DFT results

crystal & symmetry & case & measured & method & result \\
\hline
tetragonal Mn3CoPtNi & No. 99 & - & - & LDA & net magnetization 2.19 μ_B/atom \\
orthorhombic BaNb2O6 (barium metaniobate) & No. 51 & (010) plane strained biaxially by +0.8% & unstrained BaNb2O6 (C2221): band gap 3.84 eV (powder, diffuse reflectance) & TPSSh & calculated band gap 2.75 eV \\